Simulation summary

* monoclinic ordered Zr0.5Ti0.5O2 (P2/c): DFT-HSE06 calculated smallest direct gap 5.09 eV; vs expt.: Zr0.5Ti0.5O2 (alloy, Pbcn): band gap 3.65 eV (diffuse reflectance at room temperature)
* rhombohedral LiBiS2 (R-3m): DFT-r2SCAN V/N 22 Å^3/atom
* monoclinic Si3As4 (C2/m): DFT-r2SCAN modulus of rigidity 17 GPa, Young's modulus E 38 GPa
* orthorhombic SrCaNb2O6 (Pmn2_1): DFT-r2SCAN formation energy -3.1 eV atom⁻¹
* hexagonal YGaAl (P6_3/mmc): DFT-r2SCAN V/N 21 Å^3/atom
* ThSn6Ru4Te6 (R-3): DFT-PBEsol magnetic moment 0.0 μB/atom
* α-lithium aluminate, temperature: 300, grain: 20: Boltzmann equation in PET-MAD, on a structure that the potential relaxed and DFT didn't ratio of coherences' conductivity κC to total lattice thermal conductivity at 300 K (Boltzmann equation, machine-learned force field) 1.82 %, proportion of heat-carrying phonon scattering due to 4-phonon interactions at 300 K (Peierls-Boltzmann equation, machine-learning force field) 14.4 %, phonon mean free path at which the normalized cumulative κL reaches 0.5 (BTE with an MLFF, T = 300 K) 14.6 nm, lattice thermal conductivity κa at 300 K (Boltzmann transport, ML potential) 29.97 W/mK, lattice thermal conductivity along the b axis at 300 K from the Boltzmann transport equation with a machine-learning potential 29.97 W/mK, lattice thermal conductivity along the c axis at 300 K (BTE, MLIP) 10.49 W/mK; vs expt.: LiAlO2 (P41212): thermal conductivity 13.5 W/(m K) (300 K, experimental value quoted from Ortiz et al.)
* Mg3As2I12 (P-3): DFT-HSE06 V/N 42 Å^3/atom
* orthorhombic CdAl2SiN4 (Cmc2_1): r2SCAN+rVV10 largest eigenvalue of κ_lat (r2SCAN, phonon BTE, T = 300 K) 64.70 W/mK
* orthorhombic ordered SiTe0.5S1.5 (P222_1): r2SCAN+rVV10 bulk modulus B 30 GPa
* monoclinic Li2WO4 (lithium tungstate) (C2/m): r2SCANh V/N 10 Å^3/atom; vs expt.: Li2WO4 (C2/c): volume 10.36 Å³/atom (diffraction)
* trigonal NaLa2BiSe2 (P-3m1), (01-14)-oriented surface: r2SCAN+rVV10 surface energy 0.5 J m-2
* monoclinic Al2Si2O7 (P2_1/c): Boltzmann equation in r2SCAN ratio of coherence conductivity κc to total lattice thermal conductivity κL at 300 K (BTE with the r2SCAN functional) 2.72 %, lattice thermal conductivity anisotropy ratio κ_max/κ_min at 300 K (BTE, r2SCAN) 1.27, lowest directional κL at 300 K (r2SCAN) 16.9 W/mK, r2SCAN Boltzmann-equation mean phonon linewidth relative to frequency at 300 K 0.97 %, Tr(κL)/3 at 300 K from DFT (r2SCAN) and the Boltzmann transport equation 19.08 W/mK
* cubic Cu3GeS4 (P-43m): r2SCAN+rVV10, with independent particles thin-film extinction coefficient (k) at λ = 193 nm 1.42, 193 nm refractive index (RI) of the film 2.30
* monoclinic Sr2HfNbO6 (P2_1/c): r2SCAN+rVV10 bulk modulus B 173 GPa
* hexagonal MgCu2Sn (P6_3/mmc), (20-21)-oriented surface: DFT-r2SCAN surface energy 0.8 J m-2
* AgScSe2 (P-3m1), temperature: 300, carriers: holes, doping: 19: DFT-r2SCAN hole drift mobility along the second-best axis at T = 300 K from AMSET 114 cm² V⁻¹ s⁻¹, Fröhlich scattering fraction for holes in the impurity-free crystal at 300 K 98 %, 1/τ_POP (holes, pure crystal, 300 K) 54.7 per ps, hole drift mobility μ computed using AMSET at a carrier density of 10¹⁹ cm⁻³ and 300 K 66 cm² V⁻¹ s⁻¹, σ (p = 10¹⁹ cm⁻³, 300 K, AMSET) 106 S/cm, (S²σ)_max for hole doping along the highest-PF axis (AMSET, T = 300 K) 3.3 μW/(cm K²)
* hexagonal LiBeP (P6_3mc), bands: hse06, direction: fastest, kelvin: 300, field: 100, length: 50, deformation: 0.5: ensemble Monte Carlo (on r2SCAN's valleys corrected by HSE06, with an input set by hand) (remark: with an input chosen by hand) electron drift mobility in the field direction from Monte Carlo simulation 290 cm² V⁻¹ s⁻¹
* monoclinic Mo2O5 (molybdenum pentoxide) (C2/c): r2SCAN+U calculated smallest direct gap 0.93 eV
* cubic PtSiS (P2_13), carriers: both: PBEsol, with the gap widened to HSE06's optical dielectric constant ε∞ with the gap opened to match HSE06 13.9, static relative permittivity εr with the bandgap opened to match HSE06 18.6
* tetragonal SiF4 (silicon tetrafluoride) (I4/mmm), (001)-oriented surface: r2SCAN+rVV10 ionization energy 10.9 eV
* orthorhombic MgZr2N3 (Immm): DFT-r2SCAN formation energy -1.7 eV atom⁻¹
* trigonal Hf14Zr2C9 (P3m1): DFT-r2SCAN square root of the Fermi-surface average of v_F² 3.01 10⁵ m/s, ωp,a 3.19 eV, ωp (E ∥ b) 3.19 eV, intraband plasma frequency for c-axis polarisation 0.70 eV, middle plasma frequency divided by the lowest 4.5
* trigonal BaZrTeO6 (P312): DFT-r2SCAN V/N 16 Å^3/atom
* orthorhombic BaLaSiN3 (Cmce): DFT-r2SCAN electronic dielectric permittivity εel (r2SCAN meta-GGA) 6.64
* Ag2Ga2TeS3 (C2): phonons at Γ and the response to a field (r2SCAN) static dielectric constant εs (AMSET input) 10.1, effective polar optical phonon energy 31 meV
* tetragonal ZnSb2O6 (zinc antimonate) (P4_2/mnm), (100)-oriented surface: DFT-r2SCAN surface energy 1.3 J m-2
* rhombohedral LuBiO3 (R-3), carriers: electrons: PBEsol, with the gap widened to HSE06's optical dielectric constant ε∞ with the gap opened to match HSE06 4.7, static relative permittivity εr with the bandgap opened to match HSE06 23.8
* hexagonal PdGaO2 (P6_3/mmc), (10-10)-oriented surface: DFT-r2SCAN surface energy 1.1 J m-2
* cubic Y4AsTe3 (Pm-3m): r2SCAN+rVV10 density 6.07 g cm⁻³, E_compound − E_competing phases 83 meV atom⁻¹, cohesive energy Ec 5.08 eV atom⁻¹, N(EF) 0.47 per eV per atom
* triclinic CsGaSBr2 (P-1), (010)-oriented surface: DFT-r2SCAN surface energy 0.1 J m-2
* monoclinic FePdS (P2_1/m): DFT-r2SCAN formation energy -0.2 eV atom⁻¹